Calculated properties

## BaSrNH (P21/m)
r²SCAN+rVV10 results
calculated least direct gap: 1.89 eV

## Pb2HgO2Cl2 (C2/m)
HSE06 results
calculated least direct gap: 3.34 eV

## K3InP2 (Ibam)
HSE06 results
calculated least direct gap: 1.65 eV

## orthorhombic V2O5 (vanadia) (Cmcm, orthorhombic)
HSE06 results
calculated least direct gap: 1.92 eV
observed: V2O5 (Pmmn): smallest direct gap = 2.3 eV (powder, diffuse reflectance)

## trigonal LiScTeSe (P3m1, trigonal)
HSE06 results
calculated least direct gap: 2.37 eV
calculated band gap with spin-orbit coupling: 1.53 eV

## tetragonal LiOH (anhydrous lithium hydroxide) (P4/nmm, tetragonal)
HSE06 results
calculated least direct gap: 6.11 eV

## rhombohedral GeSe (R3m)
HSE06 results
calculated least direct gap: 0.70 eV
observed: GeSe (Pnma): smallest direct gap = 1.15 eV (single crystal, room-temperature absorption)

## orthorhombic ThSe2 (thorium(IV) selenide) (Pnma, orthorhombic)
HSE06 results
calculated least direct gap: 1.23 eV

## K2Sn2O3 (I213)
HSE06 results
calculated least direct gap: 1.78 eV

## LiF (Fm-3m)
HSE06 results
calculated least direct gap: 11.79 eV
observed: band gap = 13.6 eV (direct)

## SnCl2·H2O (P212121)
HSE06 results
calculated least direct gap: 4.54 eV
calculated band gap with spin-orbit coupling: 4.12 eV

## tetragonal MgIn2Se4 (magnesium indium selenide) (I-4, tetragonal)
HSE06 results
calculated least direct gap: 2.30 eV

## triclinic Ca3Ru(CN)4 (P1, triclinic)
r²SCAN+rVV10 results
calculated least direct gap: 1.48 eV

## monoclinic InGaO3 (C2/m, monoclinic)
r²SCAN+rVV10 results
calculated least direct gap: 2.40 eV
observed: band gap = 3.3 eV (β-Ga2O3 type, approximate)

## Pb2Ti3O8 (C2/m)
HSE06 results
calculated least direct gap: 3.00 eV

## rhombohedral NaAgPb2Cl6 (R3, rhombohedral)
r²SCAN+rVV10 results
calculated least direct gap: 3.44 eV

## tetragonal CsBH4 (cesium tetrahydroborate) (P4/nmm, tetragonal)
HSE06 results
calculated least direct gap: 7.40 eV

## LiGeBr3 (R3c)
HSE06 results
calculated least direct gap: 3.96 eV

## monoclinic TaNbO2Cl4 (Cm, monoclinic)
HSE06 results
calculated least direct gap: 1.83 eV

## cubic monocalcium silicate perovskite (Pm-3m, cubic)
HSE06 results
calculated least direct gap: 6.93 eV